Computed values

Q: What does r²SCAN+U shifted to the HSE06 gap give for K2MnO4 in Pnma?
A: The a-axis refractive index at 589 nm is 2.07, the refractive index n along [010] at λ = 589 nm is 2.03 and the RI at 589 nm (along c) is 2.01.

Task: estimate the r2SCAN result for Tm5Ir4Ge10 in P4/mbm, No. 127.
Answer: formation energy from the elements -0.83 eV per atom

Task: estimate the r2SCAN result for SrCdSi in P63/mmc, No. 194.
Answer: R at λ = 450 nm 45 %, R at λ = 550 nm 54 %, R at λ = 633 nm 58 % and R at λ = 650 nm 57 %

Task: estimate the HSE06 result for KNpBr6 in C2/m, No. 12.
Answer: calculated minimum direct band gap 1.88 eV

Task: estimate the r²SCAN+U result for Fe3Cr2Sn(PO4)6 in P1, No. 1.
Answer: formation energy from the elements -2.24 eV per atom

Task: estimate the r2SCAN result for LaFe2Ga2B in P4/mmm.
Answer: G 74.3 GPa, E 180 GPa, Poisson's coefficient ν 0.21, crystal density 7.03 g cm⁻³, K 105 GPa and AU 0.11

Task: estimate the r²SCAN+rVV10 result for Sr6Bi2ON in Fm-3m.
Answer: R at λ = 450 nm 32 %, R at λ = 550 nm 24 %, R at λ = 633 nm 16 % and R at λ = 650 nm 14 %

Task: estimate the r²SCAN+rVV10 result for La4BiSb2N2 in C2/m, No. 12.
Answer: Im ε_inter at ħω = 0.5 eV 8.3, Im ε_inter at ħω = 0.75 eV 2.6, Im ε_inter at ħω = 1 eV 4.2, Im ε_inter at ħω = 1.25 eV 4.4, Im ε_inter at ħω = 1.5 eV 5.5 and Im ε_inter at ħω = 2 eV 16

Measurements on MgSc2S4 (Fd-3m) find a band gap of 3.0 eV (powder, 300 K, optical).
Q: What does HSE06 give for magnesium scandium sulfide thiospinel?
A: The calculated E_gap is 2.63 eV.

Q: What does r2SCAN give for Ba2Zn3In4Ga in P-4m2, No. 115?
A: The Ba 5p orbital occupancy per atom is 6.0, the Ba 5p-band center vs. EF (occupied states) is -13.66 eV, the Zn 3d orbital occupancy per atom is 10, the Zn 3d-band center vs. EF (occupied states) is -7.37 eV, the In 5s orbital occupancy per atom is 1.4 and the In 5s-band center vs. EF (occupied states) is -5.40 eV.

Task: estimate the r2SCAN result for Sc2PdAgGa4 in Amm2, No. 38.
Answer: 3d-projected local density of states at the Fermi level per eV per scandium atom 0.60, 4d-projected local density of states at the Fermi level per eV per palladium atom 0.10, 4d-projected local density of states at the Fermi level per eV per silver atom 0.051, 4s-projected local density of states at the Fermi level per eV per gallium atom 0.017 and 4p-projected local density of states at the Fermi level per eV per gallium atom 0.16

Q: What does r²SCAN+U give for Na2CoU2(C2O4)6·4H2O in P-1, No. 2?
A: The elastic stiffness C45 is -4.9 GPa, the elastic stiffness C46 is -1.4 GPa and the elastic stiffness C56 is 0.1 GPa.

Q: What does r2SCAN give for Ta2V3Ge in R-3m, No. 166?
A: The 5d-projected local density of states at the Fermi level per eV per tantalum atom is 0.58, the 3d-projected local density of states at the Fermi level per eV per vanadium atom is 1.01, the 4s-projected local density of states at the Fermi level per eV per germanium atom is 0.024 and the 4p-projected local density of states at the Fermi level per eV per germanium atom is 0.12.

Task: estimate the r2SCAN result for Eu6CrSi2S14 in P3, No. 143.
Answer: intraband plasma frequency 0.37 eV, root-mean-square Fermi velocity 0.35 ×10⁵ m/s, ρλ 143 ×10⁻¹⁶ Ω m², lowest Drude plasma frequency 0.36 eV, maximum plasma energy ħω_p 0.38 eV and resistivity scaling figure of merit ρλ for the best axis 137 ×10⁻¹⁶ Ω m²

Task: estimate the r2SCAN result for Mg2Zr2NiPtZn2 in P-4m2, No. 115.
Answer: electric field gradient (EFG) Vzz at magnesium nuclei -0.09 ×10²¹ V/m², asymmetry parameter of the electric field gradient at Mg 0.37, Mg NQCC (absolute value) 0.415 MHz, highest nuclear quadrupole resonance frequency of magnesium 0.121 MHz, electric field gradient (EFG) Vzz at zirconium nuclei 1.60 ×10²¹ V/m² and asymmetry parameter of the electric field gradient at Zr 0.98

Q: What does r2SCAN give for CaPd2Ag10 in Fmmm?
A: The width of the hyperbolic region is 0.00 eV and the mean imaginary part of the interband dielectric function from 800 to 2500 nm is 32.

Q: What does r²SCAN+rVV10 give for Ag3AuI8 in C2/m, No. 12?
A: The 4d-projected local density of states at the Fermi level per eV per silver atom is 0.35, the 5d-projected local density of states at the Fermi level per eV per gold atom is 0.35 and the 5p-projected local density of states at the Fermi level per eV per iodine atom is 0.70.

Q: What does r2SCAN give for Rh2ZrGe in Cmcm, No. 63?
A: The optical absorption per unit volume of a small spherical particle in water between 400 and 700 nm is 12 μm²/μm³ and the optical absorption per unit volume of a small spherical particle in water between 700 and 1350 nm is 4.4 μm²/μm³.

Q: What does r²SCAN+U give for CaCrP2O7 in P-1?
A: The average electron effective mass is 29.00 m_0.

Task: estimate the r2SCAN result for Sc2ZrInB in P4/mmm, No. 123.
Answer: In 5p orbital occupancy per atom 2.8, In 5p-band center vs. EF (occupied states) -1.35 eV, B 2p orbital occupancy per atom 2.7 and B 2p-band center vs. EF (occupied states) -1.60 eV

Task: estimate the r2SCAN result for CaCoNi in Imma, No. 74.
Answer: formation energy from the elements 0.03 eV per atom

Q: What does r²SCAN+U+rVV10 give for Li2AgMnBr6 in P1, No. 1?
A: The intraband plasma frequency is 1.02 eV, the root-mean-square Fermi velocity is 2.28 ×10⁵ m/s, the ρλ is 116 ×10⁻¹⁶ Ω m², the lowest Drude plasma frequency is 0.88 eV, the maximum plasma energy ħω_p is 1.15 eV and the resistivity scaling figure of merit ρλ for the best axis is 91.0 ×10⁻¹⁶ Ω m².

Task: estimate the r²SCAN+rVV10 result for SrCe3S6 in P21/m, No. 11.
Answer: average Bader charge of Sr 1.57 e, average Bader charge of Ce 1.94 e and average Bader charge of S -1.23 e

Q: What does r2SCAN give for Ba4AgSb3O12 in Im-3m, No. 229?
A: The elastic stiffness C11 is 222 GPa, the elastic stiffness C12 is 81.8 GPa and the elastic stiffness C44 is 60.9 GPa.

Q: What does r²SCAN+rVV10 give for Cs2NaCmBr6 in Fm-3m, No. 225?
A: The size of the spin moment μS per curium atom with spin-orbit interaction included is 6.55 μB and the total spin moment M_spin with spin–orbit coupling (SOC) is 6.84 μB per formula unit.

Task: estimate the r2SCAN result for MgHf3 in I4/mmm, No. 139.
Answer: intraband plasma frequency 2.32 eV, root-mean-square Fermi velocity 2.89 ×10⁵ m/s, ρλ 28.8 ×10⁻¹⁶ Ω m², lowest Drude plasma frequency 2.31 eV, maximum plasma energy ħω_p 2.36 eV and resistivity scaling figure of merit ρλ for the best axis 28.1 ×10⁻¹⁶ Ω m²

Task: estimate the r2SCAN result for Sc3AgAu2 in P4/mmm, No. 123.
Answer: D(EF) 0.62 per eV per atom

Q: What does r²SCAN+U+rVV10 give for Rb2Cu2MnCl6 in C2/m, No. 12?
A: The Rb 4p orbital occupancy per atom is 6.0, the band center ε_4p − E_VBM of occupied Rb states is -10.63 eV, the Cu 3d orbital occupancy per atom is 9.8, the band center ε_3d − E_VBM of occupied Cu states is -0.94 eV, the Mn 3d orbital occupancy per atom is 5.2 and the band center ε_3d − E_VBM of occupied Mn states is -3.96 eV.

Task: estimate the r²SCAN+rVV10 shifted to the HSE06 gap result for RbNpTeSe in R3m, No. 160.
Answer: static refractive index n(0) 2.44, electronic part of the relative permittivity (εel) 5.95, refractive index n (λ = 589 nm) 2.84, long-wavelength birefringence 0.300, birefringence value (Δn) at λ = 589 nm 0.712 and E_onset (direct absorption, α = 1/μm) 1.86 eV

Q: What does r²SCAN+rVV10 give for C7H8N2O in P21, No. 4?
A: The formation energy from the elements is -0.22 eV per atom.

Q: What does r2SCAN give for Rh2TiGa in I4/mmm, No. 139?
A: The elastic stiffness C11 is 314 GPa, the elastic stiffness C12 is 169 GPa, the elastic stiffness C13 is 170 GPa, the elastic stiffness C33 is 310 GPa, the elastic stiffness C44 is 108 GPa and the elastic stiffness C66 is 152 GPa.

Q: What does r2SCAN give for Ti8NiRh3 in P4/mmm, No. 123?
A: The volume is 15.0 Å^3/atom.